Calculated properties

C10H9N3 in P-1
functional: r²SCAN+rVV10
mean atomic volume: 9.7 Å^3/atom
expt.: volume = 10.40 Å³/atom (200 K, diffraction)